First-principles data

With Tersoff (force field), we obtain for ordered Si0.5Ge0.5 (R-3m) an elastic constant C44 of 51.37 GPa.

With PBEsol+D3(BJ), we obtain for a 2D sheet of InCuTe2 a formation energy of 0.23 eV/atom.

With LDA, we obtain for ordered Hg0.5Zn0.5S (P3m1) (remark: doubtful: the gap is so narrow that the bands may be crossed or inverted) a calculated band gap of 0.13 eV.

With PET-OMAD-S (machine-learned potential), we obtain for ZnPb2S2Se (P3m1) a lowest optical phonon at the zone centre (negative if imaginary) of 39.94 cm⁻¹.

Calculations on ordered InP0.25As0.5Sb0.25 (Cm) ((001) plane strained biaxially by -2.25%) with GGA-PBEsol yield a volume of 28.1 Å³/atom.

Calculations on Sc2AsN (Cm) with GGA-PBEsol yield a mean electron effective mass of 1.67 m_e.

With GW (G0W0@PBE), we obtain for cubic BAs (F-43m) (+3.38% shear strain between [110] and [001]) a calculated smallest direct gap of 3.647 eV. Experimentally, unstrained BAs (zinc blende, F-43m) has a smallest direct gap of 4.12 eV (300 K, spectroscopic ellipsometry).

With GGA-PBEsol, we obtain for SnZn3Pt3Sb (Pmm2) a volume of 16.6 Å³/atom.

Calculations on Ti2LaNaO6 (Imm2) with MACE-MPA-0 (machine-learned potential) yield a volume of 11.8 Å³/atom.

With MACE-MPA-0 (machine-learned potential), we obtain for ordered InGa0.5Al0.5Se3 (P-6m2) an elastic constant C44 of 22.46 GPa.

Calculations on CdK4As2 (R-3m) with GGA-PBEsol yield a hole mass (harmonic mean over directions) of 1.891 m_e.

With PET-MAD-S 1.6 (machine-learned potential), we obtain for VTa3O10 (Pm) ((001) plane strained biaxially by -1.5%) a volume of 13.1 Å³/atom.

With PET-OMat-S (machine-learned potential), we obtain for ZnNiNb6 (Pm-3) a formation energy of -0.03 eV/atom.

With GGA-PBE, we obtain for Ge3N4 (I-43d) an energy relative to the P63/m structure of 61.46 meV/atom.

With MACE-MPA-0 (machine-learned potential), we obtain for Al4RhPt3 (R3) a formation energy of -1.05 eV/atom.

With PBE+U, we obtain for FeCo2Rb5O6 (I-42d) a formation energy of -1.50 eV/atom.